| Compound | Symmetry | System | Method | Remark | Result | expt. |
|---|---|---|---|---|---|---|
| Zr2CdZn2 | I4/mmm, No. 139 | - | r2SCAN | the magnetic order is undecided | magnetization M 0.00 Bohr magnetons per atom | - |
| AgZn2AlTe4 | I-42m, No. 121 | - | r2SCAN+rVV10 | - | theoretical density 5.52 g/cm³; formation energy with respect to competing phases 5 meV/atom; energy of cohesion 3.00 eV atom⁻¹ | - |
| Fe4Co5 | I4/mmm, No. 139 | - | r2SCAN | - | magnetization M 2.32 Bohr magnetons per atom | - |
| MgZn2P2 | P-3m1, No. 164 | - | r2SCAN | - | bulk modulus B 80 GPa | - |
| alpha-aluminium trifluoride(11-20) | R-3c, No. 167 | - | r2SCAN | - | surface energy per unit area 1.12 J/m2 | - |
| ZnAl4As4Se | R3m, No. 160 | - | r2SCAN+rVV10 | - | modulus of rigidity 41 GPa; elastic modulus (E) 105 GPa | - |
| Ba3(PO4)2 | R-3m | - | HSE06 | - | calculated E_gap 7.00 eV | - |
| Mg5O4(OH)2 | R-3m, No. 166 | - | the RPA on the volume (on r2SCAN's orbitals) | - | RPA atomic volume 8.77 A^3/atom | - |
| Fe5CoGa2 | R3m, No. 160 | - | r2SCAN | - | magnetization M 1.75 Bohr magnetons per atom | - |
| TiSn7O16 | Immm, No. 71 | - | r2SCAN | - | bulk modulus B 210 GPa | - |
| Ce3Si2 | P4/mbm, No. 127 | - | r2SCAN | - | V/N 25.7 A^3/atom | - |
| YNb2O5N | P1, No. 1 | - | r2SCAN | - | E_f -2.91 eV atom⁻¹ | - |
| Ta2AuAl3 | P63/mmc, No. 194 | - | r2SCAN | - | magnetization M 0.00 Bohr magnetons per atom | - |
| Ti4In2C | I41/amd | - | r2SCAN | - | V/N 16.3 A^3/atom | - |
| Ti3NiAl2C | Fd-3m, No. 227 | - | PBEsol+DMFT at 600 K with a fixed double counting, paramagnetic | - | gap in the paramagnetic DMFT spectral function 0.0 eV; DFT+DMFT mass enhancement factor 1.17; DMFT-calculated electronic heat capacity coefficient per f.u. 19.3 mJ/(mol K²); instantaneous local moment from dynamical mean-field theory 1.593 Bohr magnetons; local magnetic moment at long times in dynamical mean-field theory 0.14 Bohr magnetons | - |
| Tb3ThC2 | R-3m, No. 166 | - | r2SCAN+rVV10 | - | theoretical density 8.62 g/cm³; formation energy with respect to competing phases 15 meV/atom; Fermi-level density of states 0.58 per eV per atom | - |
| Ba2CuF6 | Cmce, No. 64 | - | PBE0 | the magnetic order is undecided | magnetization M 0.11 Bohr magnetons per atom | - |
| scheelite-type barium molybdate(VI) | - | - | G0W0@r2SCAN | - | calculated smallest vertical QP gap minus fundamental QP gap (G₀W₀ without e–h interaction) 0.00 eV | - |
| Ca3FeRhO6 | R-3c, No. 167 | - | HSE06 | - | V/N 11.8 A^3/atom | volume = 11.94 Å³/atom (diffraction) |
| Cd7ZnTe8 | F-43m, No. 216 | - | HSE06 | - | calculated E_gap 1.61 eV | - |
| BaLaZnRuO6 | P1, No. 1 | transition: Néel | HSE06 fit to orders | - | mean-field Néel temperature T_N from HSE06 energy mapping 28 K; paramagnetic Curie temperature θp by energy-mapping analysis with HSE06 -75 K; magnon bandwidth from HSE06 energy mapping 9 meV; magnon speed from a fit to HSE06 energies of magnetic configurations 5.5 km s⁻¹ | - |
| Ba3Ca2Si2N6 | C2/c, No. 15 | - | r2SCAN | - | magnetization M 0.00 Bohr magnetons per atom | - |
| Na2Sn(BO3)2 | R-3 | - | derived from r2SCAN and from AFQMC on cohesion (with the RPA's size correction) | - | cohesive energy density (CED) by auxiliary-field QMC 0.507 eV/Å³ | - |
| Mn5Si3-type Zr5Si3(11-22) | P63/mcm, No. 193 | - | r2SCAN | - | E_vac − EF 3.64 eV | - |